First-principles data

We ran PBEsol on tetragonal Co$_{4}$PdPt$_{3}$ (space group I4/mmm, tetragonal) and found that its cell volume per atom is 13 Å³ per atom.
We ran r²SCAN+D3(BJ)-ATM on hexagonal zinc metatitanate (+1.5% uniaxial strain parallel to [0001]) and found that its cell volume per atom is 10 Å³ per atom.
We ran HSE06 on trigonal MoSiGe (space group P3$_{2}$12, trigonal) (ε$_{biax}$ = +0.75% in the (0001) plane) and found that its cell volume per atom is 14 Å³ per atom.
As measured, unstrained PbO2 (P42/mnm) has a volume of 13.87 Å³/atom (diffraction). We ran MACE-MPA-0 (machine-learned potential) on β-lead(IV) oxide (space group P4$_{2}$/mnm, tetragonal) (-0.75% uniaxial strain parallel to [100]) and found that its cell volume per atom is 15 Å³ per atom.
When tetragonal ScAl$_{2}$N$_{3}$ (space group I-4m2, tetragonal) (-1.5% uniaxial strain parallel to [100]) is calculated with r2SCAN, the cell volume per atom is 12 Å³ per atom.
When tetragonal Ag$_{8}$Ga (space group I4/mmm, tetragonal) is calculated with SG4, the cell volume per atom is 17 Å³ per atom.
When Ge3Si5 (space group R3m) (+1.6% uniaxial strain along [0001]) is calculated with PBEsol, the cell volume per atom is 21 Å³ per atom.
When trigonal AuPbAs (space group P3m1, trigonal) is calculated with r2SCAN, the cell volume per atom is 24 Å³ per atom.
Experimentally, PdSb2 (Pa-3) has a volume of 22.45 Å³/atom (diffraction). We ran PET-OMAD-S (machine-learned potential) on orthorhombic palladium diantimonide (space group Pnnm, orthorhombic) and found that its cell volume per atom is 23 Å³ per atom.
When trigonal ordered In$_{0.375}$Ga$_{0.625}$Se$_{0.625}$S$_{0.375}$ (space group P3m1, trigonal) is calculated with HSE06+D3(BJ), the cell volume per atom is 24 Å³ per atom.
When monoclinic Sc$_{3}$HfZr$_{2}$P$_{6}$ (space group C2/m, monoclinic) is calculated with r2SCAN, the cell volume per atom is 18 Å³ per atom.
When Sb2AlNAs2 (space group P3m1) is calculated with PET-OMAD-S (machine-learned potential), the cell volume per atom is 23 Å³ per atom.